DFT results

Crystal & Space group & Case & Functional & Remark & Highest Γ-point phonon frequency [cm-1] & lab value \\
\hline
tantalum molybdenum nitride Ta$_2$MoN$_3$ & R32, No. 155 & - & HISS & without LO-TO splitting & 620 & - \\
intermetallic Ti$_2$WAl$_3$ & Cmmm, No. 65 & - & HSE & without LO-TO splitting & 344 & - \\
silicon(IV) fluoride & I-43m, No. 217 & - & PET-OMat-S+D3(BJ) (machine-learned potential) & without LO-TO splitting & 939 & - \\
intermetallic LaCu$_2$Al & P6$_3$/mmc, No. 194 & - & PET-OMat-S (machine-learned potential) & without LO-TO splitting & 298 & - \\
VS2 & P63/mmc & - & rVV10 & without LO-TO splitting & 410 & VS2 (P-3m1): highest zone-centre phonon = 390 cm⁻¹ (powder, 5 K, far-infrared absorption in a CsI pellet) \\
ordered Cd$_{0.5}$Hg$_{0.5}$Se & P4/mmm, No. 123 & - & BEEF-vdW & without LO-TO splitting & 143 & - \\
SnPtS$_2$TeSe & C2/m, No. 12 & - & rVV10 & without LO-TO splitting & 281 & - \\
SbGaO$_2$S & P4mm, No. 99 & - & MACE-MPA-0 (machine-learned potential) & without LO-TO splitting & 466 & - \\
LaZrNbO6 & P312 & - & r²SCAN+D3(BJ)-ATM & without LO-TO splitting & 723 & - \\
ordered Ba$_{0.5}$Ca$_{0.5}$S & R-3m, No. 166 & (0001) biaxial strain, ε$_∥$ = +1.6%, ε$_⊥$ = 0 & PET-MAD-S 1.6 (machine-learned potential) & without LO-TO splitting & 243 & - \\
BaTiO3 & Amm2 & +1.5% shear strain between [001] and [010] & r²SCAN & without LO-TO splitting & 546 & unstrained BaTiO3 (Amm2): highest zone-centre phonon = 532 cm⁻¹ (Raman scattering) \\
Hf$_2$TaSe$_3$Te$_3$ & P3m1, No. 156 & (0001) biaxial strain, ε$_∥$ = -4.5%, ε$_⊥$ = 0 & r²SCAN+D3(BJ) & without LO-TO splitting & 252 & - \\